First-principles data

PBEsol gives SnZr3Ba4O12 (P4/mmm) a mean atomic volume of 14 Å³ per atom.
PBE gives LiC (Immm) ((001) biaxial strain, ε = +2%) a mean atomic volume of 12 Å³ per atom. In the lab, unstrained LiC (Immm) shows a volume of 11.99 Å³/atom (diffraction).
LDA gives AlLaO3 (R-3) a mean atomic volume of 12 Å³ per atom. When AlLaO3 (Pm-3m) is measured, the volume is 11.11 Å³/atom (diffraction).
r2SCAN gives ZnHg3Te4 (P-43m) (remark: doubtful) a mean atomic volume of 34 Å³ per atom.
PET-MAD-S 1.6 (machine-learned potential) predicts that HgTe (F-43m) has a mean atomic volume of 36 Å³ per atom. When HgTe (F-43m) is measured, the volume is 33.85 Å³/atom (diffraction).
PET-OMat-S (machine-learned potential) gives Ta2Nb3As5 (C2/m) a mean atomic volume of 19 Å³ per atom.
PBE predicts that TiGe (F-43m) has a mean atomic volume of 25 Å³ per atom.
LDA predicts that ordered Sc0.5In0.5N (P4/mmm) has a mean atomic volume of 12 Å³ per atom.
PET-OMat-S (machine-learned potential) predicts that GaGd (Cmcm) ((001) biaxial strain, ε = +1%) has a mean atomic volume of 25 Å³ per atom.
Stillinger-Weber (force field) predicts that ordered ZnSe0.75Te0.25 (P3m1) has a mean atomic volume of 24 Å³ per atom.
EAM (force field) gives Mo3Ti (Pm-3n) a mean atomic volume of 16 Å³ per atom.
PBE+D3(BJ) predicts that AlB2As3 (Amm2) has a mean atomic volume of 20 Å³ per atom.
PBEsol predicts that ordered Cd0.5Mg0.25Zn0.25S (P2221) has a mean atomic volume of 23 Å³ per atom.
PET-MAD-S 1.6 (machine-learned potential) predicts that ordered BaZr0.5Ti0.5O3 (Fm-3m) (P = 5 GPa) has a mean atomic volume of 13 Å³ per atom.
PBEsol predicts that In3Ni2 (P-3m1) (P = 8 GPa) has a mean atomic volume of 16 Å³ per atom. In the lab, In3Ni2 (P-3m1) at ambient pressure shows a volume of 17.65 Å³/atom (diffraction).
PET-OMat-S+D3(BJ) (machine-learned potential) predicts that Ge4SnSiN8 (R3m) (+0.5% biaxial strain in the (0001) plane) has a mean atomic volume of 10 Å³ per atom.